optB88-vdW predicts that rock-salt EuSe (Fm-3m) has a νTO(Γ) of 140 cm⁻¹. Experimentally, it has a zone-centre TO phonon of 127 cm⁻¹ (face centered cubic).
DFT-PBE predicts that Cs₂CdGe₃Se₈ (No. 19) has a theoretical direct band gap of 1.56 eV. Experimentally, Cs2CdGe3Se8 (P212121) has a band gap of 2.49 eV (orthorhombic).
DFT (LDA) gives K₂PdSe₁₀ (No. 55) a mean atomic volume of 26 Å3/atom.
HSE06+D3 predicts that ε-FeSi (remark: in its own antiferromagnetic order) has a net spin moment of 0.0 Bohr magnetons per atom. Experimentally, FeSi (phase not stated) has a saturation moment per atom of 0.1 μB (5 K, disordered alloy, per Fe atom, magnetisation measurements).
optB88-vdW gives K₃CdB₅O₁₀ (No. 14) a mean atomic volume of 13 Å3/atom. In experiments on it, the volume is 13.75 Å³/atom (296 K, diffraction).
vdW-DF3-opt2 predicts that YB₆ (No. 221) has a c33 of 468 GPa, a c44 of 32.9 GPa and a c66 of 32.9 GPa.
r²SCANh predicts that GdAlO₃ perovskite (No. 62) has a theoretical direct band gap of 6.60 eV. In experiments on GdAlO3 (Pnma), the optical gap is 7.08 eV (host exciton energy).
DFT-HSE06 gives wurtzite ZnO (remark: the highest polar mode's) a νTO(Γ) of 396 cm⁻¹. As measured, ZnO (P63mc) has a zone-centre TO phonon of 380 cm⁻¹ (wurtzite, A1, bulk, Raman).
B3LYP gives rock-salt NaCl a c33 of 46.8 GPa, a c44 of 13.4 GPa and a c66 of 13.4 GPa. As measured, it has a C44 of 12.6 GPa (single crystal, 298 K, adiabatic) and a C66 of 12.8 GPa (single crystal).
DFT (LDA) predicts that RbOs₂O₆ (No. 227) has a lattice parameter a of 10.023 angstrom. In experiments on RbOs2O6 (Fd-3m), a = 10.114 Å (β-pyrochlore).
G0W0@r²SCAN, plus r²SCAN's shift by spin-orbit coupling gives 1:2 ordered perovskite Ba₃MgTa₂O₉ (on the r2SCAN structure) a theoretical E_gap of 5.3 eV.
optB86b-vdW predicts that HoAu2 (I4/mmm) has a mean atomic volume of 20 Å3/atom. When it is measured, the volume is 20.15 Å³/atom (diffraction).
r²SCAN with spin-orbit coupling gives CsInTe₂ (No. 15) (on the r2SCAN+rVV10 structure) a theoretical direct band gap of 1.73 eV.
B3LYP predicts that CaC2-type LuC₂ (No. 139) has a lattice parameter a of 3.631 angstrom and a c-axis length of 6.055 angstrom. Experiment gives it a = 3.563, c = 5.964 Å (diffraction).
r²SCAN+D4 predicts that RhSb₃ (No. 204) has a mean atomic volume of 25 Å3/atom. In the lab, it shows a volume of 24.59 Å³/atom (diffraction).
B3LYP gives orthorhombic NaBF₄ a mean atomic volume of 12 Å3/atom. Experiment gives it a volume of 12.11 Å³/atom (diffraction).